{"compound": "Ga3P2As", "space_group": "R3", "method": "GW (G0W0 from r2SCAN)", "calculated width of the largest electronic gap close to EF [eV]": 1.963, "calculated E_gap (HOMO-LUMO) [eV]": 1.963}
{"compound": "chalcopyrite ZnSnAs2", "space_group": "I-42d", "system": "Ti substituting for Sn, 10% Ti", "method": "r²SCAN", "calculated width of the largest electronic gap close to EF [eV]": 0.748, "calculated E_gap (HOMO-LUMO) [eV]": 0.748, "measured": "undoped ZnSnAs2 (I-42d): band gap 0.75 eV"}
{"compound": "CrCa2PO7", "space_group": "Cm", "system": "neutral Ca vacancy defect, 33-atom cell", "method": "r²SCAN", "calculated width of the largest electronic gap close to EF [eV]": 1.802, "calculated E_gap (HOMO-LUMO) [eV]": 0.000}
{"compound": "tetragonal barium tungstate", "system": "Er on the W site, 1 in 4", "method": "HSE", "remark": "doubtful", "calculated width of the largest electronic gap close to EF [eV]": 2.528}
{"compound": "ordered Hf0.5Zr0.5S2", "system": "neutral Hf vacancy defect in a sheet, 24-atom cell", "method": "GGA-PBEsol", "calculated width of the largest electronic gap close to EF [eV]": 1.046, "calculated E_gap (HOMO-LUMO) [eV]": 1.046}
{"compound": "ZrCuSiAs-type LaZnAsO", "space_group": "P4/nmm", "system": "Sb substituting for As, 12.5% Sb", "method": "HSE", "calculated width of the largest electronic gap close to EF [eV]": 1.223, "calculated E_gap (HOMO-LUMO) [eV]": 1.223, "measured": "undoped LaZnAsO (tetragonal ZrCuSiAs-type, P4/nmm): band gap 1.5 eV (quoted from earlier work)"}
{"compound": "YLi2O6I", "space_group": "R-3", "system": "Te on the I site, 1 in 4", "method": "DD-PBE0", "remark": "doubtful: the run may have ended in a false, metastable or unconverged electronic or spin state", "calculated width of the largest electronic gap close to EF [eV]": 4.664, "calculated E_gap (HOMO-LUMO) [eV]": 0.000}
{"compound": "ScKO2", "space_group": "P63/mmc", "system": "S on the O site, 1 in 16", "method": "GGA-PBEsol", "calculated width of the largest electronic gap close to EF [eV]": 3.098, "calculated E_gap (HOMO-LUMO) [eV]": 3.098}
{"compound": "ordered Cd0.4Zn0.6Se", "space_group": "Cm", "system": "Fe on the Zn site (site 1 of 2), 1 in 9", "method": "DFT-LDA", "remark": "doubtful: the moment doesn't fit the electron count, so bands are partly filled on this k-mesh", "calculated width of the largest electronic gap close to EF [eV]": 0.663, "calculated E_gap (HOMO-LUMO) [eV]": 0.000}
{"compound": "Cd4SnGeO8", "space_group": "C2/m", "system": "neutral Ge interstitial, 28-atom cell", "method": "RS-DDH", "calculated width of the largest electronic gap close to EF [eV]": 1.869, "calculated E_gap (HOMO-LUMO) [eV]": 1.869}
{"compound": "SnMg4SiO8", "space_group": "C2/m", "system": "neutral antisite Sn on the Mg sublattice (4-fold site), 28-atom cell", "method": "optB88-vdW", "calculated width of the largest electronic gap close to EF [eV]": 1.603, "calculated E_gap (HOMO-LUMO) [eV]": 1.603}
{"compound": "Sc2S3 (scandium(III) sulfide)", "space_group": "Fddd", "system": "Pt on the Sc site (site 1 of 2), 1 in 16", "method": "DFT-LDA", "remark": "doubtful: the result may owe much to the strain of another method's geometry", "calculated width of the largest electronic gap close to EF [eV]": 0.808, "measured": "undoped Sc2S3 (Fddd): band gap 2.8 eV"}
{"compound": "PbHfO3 (lead hafnate)", "space_group": "Ima2", "system": "neutral Pb vacancy defect, 30-atom cell", "method": "DD-RSH-CAM", "remark": "doubtful", "calculated width of the largest electronic gap close to EF [eV]": 2.729, "measured": "undoped PbHfO3 (perovskite, Pbam): band gap 3.4 eV (optical measurement)"}
{"compound": "InSeO3F", "space_group": "P21/m", "method": "r2SCAN+D3(BJ)-ATM", "calculated width of the largest electronic gap close to EF [eV]": 3.578, "calculated E_gap (HOMO-LUMO) [eV]": 3.578}
{"compound": "MnMgC2O6", "space_group": "R-3", "system": "neutral Mn vacancy defect, 40-atom cell", "method": "HSE", "calculated width of the largest electronic gap close to EF [eV]": 1.828, "calculated E_gap (HOMO-LUMO) [eV]": 0.975, "total magnetization of the cell [Bohr magnetons]": 13, "largest on-site spin moment [Bohr magnetons]": 4.458}
{"compound": "Li2RbF3", "space_group": "I4/mmm", "method": "revTPSS", "calculated width of the largest electronic gap close to EF [eV]": 7.572, "calculated E_gap (HOMO-LUMO) [eV]": 7.572}